Crystal  Space group  Case  lab value  Method  Remark  Result
SnCSi14  P-42m, #111  neutral v_Si defect (site 3 of 5), 32-site supercell, all Δμ = 0 relative to the elemental phases  -  LDA  doubtful: it includes the strain energy of another functional's geometry  formation energy 3.39 eV
MgZnO2  Cmmm  -  Mg0.5Zn0.5O (alloy): band gap = 4.5 eV (film)  PBE  -  calculated band gap 1.99 eV
beta-tin Si (1 1 0) surface  -  t_film = 10.2 Å  Si (Fd-3m): surface energy = 1.81 J/m² (single crystal, (110) face, double cantilever beam)  LDA  doubtful: it includes the strain energy of another functional's geometry  surface energy 1.42 J/m2
Al3As2Sb  P3m1, #156  -  -  MACE-MPA-0 (machine-learned potential)  -  shear modulus (Hill average) 30.25 GPa; Young's modulus (Hill average) 79.18 GPa; elastic constant C11 107.5 GPa; elastic constant C12 49.43 GPa; elastic constant C13 44.00 GPa; elastic constant C33 132.6 GPa
α-quartz GeO2 (0001) surface  -  t_film = 7.6 Å  -  PBE+D3(BJ)  -  ionization energy 8.20 eV
BeSnAs2  R3m, #160  -  -  HSE06  -  calculated smallest direct gap 0.710 eV
Ga4Te3Se  P3m1, #156  -  -  r²SCAN+D3(BJ)  -  lattice constant a 3.997 Å; lattice constant c 16.72 Å
alpha-Hf (11-20) surface  -  t_film = 9.6 Å  -  r2SCAN  doubtful: it includes the strain energy of another functional's geometry  surface energy 2.01 J/m2
L10 NiZn  P4/mmm  -  -  AM05  doubtful: it includes the strain energy of another functional's geometry  formation energy -0.27 eV/atom
LaYAl2O6  R32, #155  neutral v_Y defect, 40-site supercell, all Δμ = 0 relative to the elemental phases  -  SevenNet-l3i5 (machine-learned potential)  -  formation energy 11.20 eV
Al2NP (11-20) surface  P3m1, #156  t_film = 8.7 Å  -  HSE06  -  calculated smallest direct gap 1.964 eV
Al3GaSb4  P-43m, #215  -  -  SCAN  doubtful: it includes the strain energy of another functional's geometry  energy of mixing from GaSb and AlSb in the F-43m structure 3.086 meV/atom
Sr2CaHg3  P-3m1, #164  -  -  MACE-MPA-0 (machine-learned potential)  -  shear modulus (Hill average) 16.01 GPa; Young's modulus (Hill average) 40.33 GPa; highest zone-centre vibration of the computed cell 124.0 cm⁻¹; energy of mixing from SrHg and CaHg in the Pm-3m structure 10.54 meV/atom; Poisson's ratio (Hill average) 0.260; longitudinal speed of sound in a polycrystal 2.607 km/s
anatase-type SnO2 (1 1 0) surface  -  t_film = 7.1 Å  SnO2 (rutile, P42/mnm): ionisation energy = 8.5 eV  r2SCAN  -  ionization energy 7.06 eV
NaS  Cmcm, #63  Ca_Na defect (site 2 of 2), 6.25% Ca doping, +1.5% biaxial strain in the (11-20) plane  -  PBEsol  -  lattice constant a 4.398 Å; lattice constant b 7.834 Å; lattice constant c 10.19 Å; mean distance from the doped site to its 6 nearest neighbours 2.761 Å; change in volume per atom -0.436 %
MgZnSe2  P3m1, #156  -  -  PBE  -  elastic constant C13 31.62 GPa; elastic constant C33 89.43 GPa; elastic constant C44 16.26 GPa
HfSnS4  P3m1, #156  In_Hf defect, site fraction 1/4  -  r²SCAN+D3(BJ)  -  substitution energy 4.99 eV
TaNbO5 (0 1 0) surface  Cm, #8  t_film = 9.6 Å  -  PBE  -  ionization energy 6.21 eV
alpha-cristobalite SiO2  P41212, #92  neutral v_Si defect, 24-site supercell  -  PBE  -  net spin moment of the cell 3.999 μB; largest spin moment on one atom 0.762 μB
LaScTa2O8  I-4  -  -  PBE  -  volume 12.8 Å³/atom
otavite (CdCO3)  R-3c, #167  -  -  PBEsol+D3(BJ)  -  mean electron effective mass 0.59 m_e
LiMg2  R32  (10-10) surface, 6.3 Å film  -  PBE  -  surface energy 0.66 J/m2
akimotoite (MgSiO3)  R-3, #148  (0001) surface, t_film = 9.2 Å  -  PBE0@PBE  -  electron affinity 0.63 eV
CdHg2Te3 (0 1 0) surface  Imm2, #44  t_film = 13.8 Å  -  PBEsol  -  mean distance to the nearest neighbour 2.780 Å; distance between the film's outermost nuclei 11.95 Å; shortest distance between two atoms 2.767 Å